Formula, Space group, Method, Average volume per atom [Å^3/atom], lab value
InScTe3, Cm, LDA, 29.4, -
Te, P3121, PET-OMat-S+D3(BJ) (machine-learned potential), 32.7, volume = 33.77 Å³/atom (diffraction)